First-principles data

Task: estimate the GGA-PBEsol result for LaZrNbO6 [P-31c].
Answer: elastic constant C33 144.9 GPa, elastic constant C44 54.22 GPa, Poisson's ratio ν_H in the Hill approximation 0.327, longitudinal wave velocity of the polycrystalline aggregate 6.224 km s⁻¹, shear sound speed (polycrystalline) 3.156 km s⁻¹ and Debye temperature derived from elastic moduli 435.3 K

Task: estimate the EAM (force field) result for cubic AuCu2Al [F-43m].
Answer: minimum optical phonon frequency ω_min at the Γ point (imaginary modes negative) 117.8 cm-1

Q: What does AM05 give for tetragonal V4W3 [I4/mmm]?
A: The computed band-gap energy is 0.00 eV.

Q: What does GGA-PBEsol give for CsSrH3 [Pm-3m] (+1% uniaxial strain along [001])?
A: The total energy per atom referenced to zero strain is 0.258 meV per atom and the tension-positive uniaxial stress is 0.448 GPa.

Q: What does r2SCAN0 give for monoclinic C26H16S2 [P2_1/c]?
A: The computed minimum vertical band gap is 3.920 eV.

Q: What does HSE give for hexagonal NpBr3 [P6_3/m]?
A: The max. atomic spin moment m_s is 3.845 μB.

Task: estimate the GGA-PBEsol result for AgCu4AuSn2 [Pmm2].
Answer: E_f -0.02 eV per atom

Task: estimate the PET-OMat-S (machine-learned potential) result for orthorhombic YLuAu6 [Pmm2].
Answer: average volume per atom 19.7 A^3/atom

Task: estimate the GGA-PBEsol result for Sc2BiSe [Pmmn].
Answer: density of electronic states g(E) within roughly 0.2 eV on either side of the Fermi level 0.476 states/eV per atom, G_VRH 40.78 GPa, Hill-averaged Young's modulus 103.6 GPa, Poisson's ratio ν_H in the Hill approximation 0.270, longitudinal wave velocity of the polycrystalline aggregate 4.343 km s⁻¹ and shear sound speed (polycrystalline) 2.437 km s⁻¹

Task: estimate the AM05 result for Zn5Al2 [C2/c] (remark: doubtful: it includes the strain energy of another functional's geometry).
Answer: E_f 0.07 eV per atom

Task: estimate the r²SCAN result for trigonal BaRhSO6 [P312] (+1.5% shear, axes [0001] and [11-20]).
Answer: max. atomic spin moment m_s 0.560 μB, total energy per atom referenced to zero strain -2.466 meV per atom and shear stress σ_s 0.319 GPa

Task: estimate the BLYP result for Nb2Mn3Al [P4/mmm] (remark: doubtful: it includes the strain energy of another functional's geometry).
Answer: E_f -0.14 eV per atom

Q: What does EAM (force field) give for monoclinic Co2Pt5Ni3 [C2/m]?
A: The average volume per atom is 12.7 A^3/atom.

Task: estimate the TASK result for cubic ordered Mg0.25Zn0.75S [P-43m].
Answer: conduction-band effective mass 0.26 m_e

Q: What does GGA-PBEsol give for tetragonal V2Co [I4/mcm] (same cell size and shape as Nb2Co)?
A: The computed band-gap energy is 0.00 eV.

Task: estimate the MACE-MPA-0 (machine-learned potential) result for cubic ZrRuCoAl [F-43m].
Answer: E_f -0.59 eV per atom

Task: estimate the r²SCAN result for rock-salt ScSe [Fm-3m] (-1.5% biaxial strain in the (111) plane).
Answer: density of electronic states g(E) within roughly 0.2 eV on either side of the Fermi level 0.595 states/eV per atom, avg. Fermi velocity v_F 6.587 10⁵ m/s, total energy per atom referenced to zero strain 3.498 meV per atom and average in-plane stress (tensile positive) -1.713 GPa

Task: estimate the r²SCAN result for orthorhombic Ca2SnO4 [Pbam] ((100)-plane biaxial strain: +3%).
Answer: average volume per atom 13.7 A^3/atom
In the lab, unstrained Ca2SnO4 (Pbam) shows a volume of 13.02 Å³/atom (diffraction).

Q: What does rev-vdW-DF2 give for monoclinic NiAgAl3 [Cm] (same cell size and shape as NiAgIr3)?
A: The computed band-gap energy is 0.00 eV.

Q: What does GGA-PBEsol give for orthorhombic BaCu4Se3 [Cmcm] ((100)-plane biaxial strain: +1.5%)?
A: The average volume per atom is 19.7 A^3/atom.

Task: estimate the GGA-PBEsol result for tetragonal Ca3AsClBr2 [P4/mmm].
Answer: G_VRH 25.20 GPa, Hill-averaged Young's modulus 62.15 GPa, elastic constant C11 94.21 GPa, elastic constant C12 13.01 GPa and elastic constant C13 11.35 GPa

Task: estimate the PET-OMat-S (machine-learned potential) result for orthorhombic V3Rh3Co2 [Immm].
Answer: average volume per atom 12.9 A^3/atom

Q: What does PET-OMat-S (machine-learned potential) give for rhombohedral MgZn5S4Te2 [R3]?
A: The elastic constant C44 is 19.34 GPa, the Poisson's ratio ν_H in the Hill approximation is 0.308, the longitudinal wave velocity of the polycrystalline aggregate is 4.500 km s⁻¹, the shear sound speed (polycrystalline) is 2.372 km s⁻¹ and the Debye temperature derived from elastic moduli is 275.0 K.

Q: What does r²SCAN give for orthorhombic Ir6Al5Si [Cmmm] (same cell size and shape as Co6Al5Si)?
A: The density of electronic states g(E) within roughly 0.4 eV on either side of the Fermi level is 0.464 states/eV per atom.

Q: What does r²SCAN give for rhombohedral MgNiSn2O6 [R3] (ferromagnetic (0001) sheets with alternating magnetization)?
A: The net magnetization is 0.00 μ_B/atom.

Task: estimate the SevenNet-0 (machine-learned potential) result for trigonal RbNaMoF6 [P312].
Answer: bulk modulus B_0 19 GPa

Q: What does SevenNet-0 (machine-learned potential) give for tetragonal LiTiPb2O6 [I4/m]?
A: The average volume per atom is 12.1 A^3/atom.

Q: What does r²SCAN give for AgZn5 [Cmmm] (-2.4% biaxial strain in the (001) plane)?
A: The computed band-gap energy is 0.00 eV.

Q: What does MS2 give for orthorhombic ZrSiC2 [Pmm2]?
A: The density of electronic states g(E) within roughly 0.2 eV on either side of the Fermi level is 0.403 states/eV per atom.

Q: What does GGA-PBEsol give for rhombohedral ordered Mg0.5Cd0.5Se0.5Te0.5 [R3m]?
A: The computed band-gap energy is 0.95 eV.

Q: What does PBEsol+SOC give for trigonal AcFeO6I [P312]?
A: The net magnetization is 0.00 μ_B/atom.

Task: estimate the SevenNet-0 (machine-learned potential) result for monoclinic Co2NiCu3Sn2 [Pm] (uniaxial strain ∥ [001]: -0.5%).
Answer: total energy per atom referenced to zero strain 0.107 meV per atom and tension-positive uniaxial stress -0.512 GPa